Calculated properties

According to PET-MAD-S 1.6 (machine-learned potential), YAg2In4 (P4/mmm, no. 123) (remark: without LO-TO splitting) has a highest zone-center phonon of 177 cm-1.
At the PBEsol level, AlLaZnIn2 (I4mm, no. 107) shows a resistivity at 300 K of 20.9 μΩ cm.
At the PET-OMat-S (machine-learned potential) level, Pt5Li (P4/mmm, no. 123) shows a formation energy of -0.16 eV/atom.
According to r2SCAN, ScInN2 (P3m1) (at 8 GPa) has a change in volume of -5.454 %.
Experiment gives As2S3 (phase not stated) a smallest direct gap of 2.8 eV (single crystal, absorption). According to HSE06+D3(BJ), As2S3 (Pnma, no. 62) has a calculated smallest direct gap of 1.827 eV.
At the r2SCAN level, ZnCdO4 (P21/c, no. 14) shows a hole mass (harmonic mean over directions) of 1.159 m_e, a highest zone-centre vibration of the computed cell of 869.5 cm⁻¹ and an energy of mixing from ZnO2 and CdO2 in the Pa-3 structure of 25.58 meV/atom.
According to HSE06, Cd2TaAlB8 (P6/mmm, no. 191) has a volume of 10.0 Å³/atom.
Experiment gives Al0.8In0.2N (alloy, P63mc) a band gap of 4.44 eV (film, in the basal plane, 300 K, spectroscopic ellipsometry). At the HSE06 level, InAl4N5 (R-3m, no. 166) (under an applied pressure of 4 GPa) shows a calculated band gap of 4.37 eV.
According to rVV10, GeSnS2Te2 (P3m1, no. 156) (lattice parameters set to TiSnS2Te2 values) has a lowest optical phonon at the zone centre (negative if imaginary) of 20.83 cm⁻¹.
According to PBEsol, Hf2TaRu (P4/mmm, no. 123) has an elastic Debye temperature of 296.5 K.
At the PBEsol level, Sr3CaCl8 (I4/mmm, no. 139) shows a lowest optical phonon at the zone centre (negative if imaginary) of 46.04 cm⁻¹, a mean electronic relative permittivity of 3.066, a long-wavelength refractive index (mean over directions) of 1.751 and a birefringence (extraordinary less ordinary index) of 0.000.
At the MACE-MPA-0 (machine-learned potential) level, SrSb2Sc2O7 (R32) shows an elastic constant C44 of 8.39 GPa, a Poisson's ratio (Hill average) of 0.352, a longitudinal speed of sound in a polycrystal of 3.789 km/s, a transverse speed of sound in a polycrystal of 1.812 km/s and an elastic Debye temperature of 224.8 K.
At the WC level, IrRu3 (Pmmm, no. 47) shows a density of states within about 0.2 eV of the Fermi level of 0.957 states/eV per atom and a mean Fermi velocity of 5.709 10⁵ m/s.
According to r2SCAN, ZrNi4Au (F-43m, no. 216) has a lowest optical phonon at the zone centre (negative if imaginary) of 124.6 cm⁻¹.
According to r2SCAN+D3(BJ), ScBiSb2Se2Te4 (Pm, no. 6) ((010) biaxial strain, ε = +0.5%) has a lattice constant a of 7.362 Å, a lattice constant b of 4.144 Å, a lattice constant c of 10.52 Å, a density of 6.217 g/cm³, a mean distance to the nearest neighbour of 2.856 Å and a shortest distance from Bi to its first shell of neighbours of 2.977 Å.
At the MS0 level, HfZrN2O (I4mm) (remark: doubtful) shows a hole mass (harmonic mean over directions) of 0.704 m_e.
At the PET-OMat-S (machine-learned potential) level, Ca2LaLu (P4mm, no. 99) shows an elastic constant C44 of 16.06 GPa, a Poisson's ratio (Hill average) of 0.277, a longitudinal speed of sound in a polycrystal of 2.973 km/s, a transverse speed of sound in a polycrystal of 1.650 km/s and an elastic Debye temperature of 163.7 K.
At the PBEsol level, Ca3Ag2Cu (Cmmm) (remark: without LO-TO splitting) shows a highest zone-center phonon of 185 cm-1.
At the LDA level, VGeSb (I4mm, no. 107) (lattice parameters set to VGeAs values) shows a density of states within about 0.2 eV of the Fermi level of 0.415 states/eV per atom and a mean Fermi velocity of 3.486 10⁵ m/s.
At the TM level, MgZnGe2As4 (I-4, no. 82) shows a volume of 23.3 Å³/atom.
According to SevenNet-l3i5 (machine-learned potential), BiInSb2Te6 (Imm2) has a formation energy of -0.11 eV/atom.
According to HSE06, PbGaAlSe4 (P4/nbm) has a volume of 26.6 Å³/atom.
At the SCAN0 level, La3YS6 (P3m1, no. 156) shows a calculated band gap of 3.98 eV.
At the r2SCAN level, BeCd3Se2Te2 (C2) shows a bulk modulus of 50 GPa.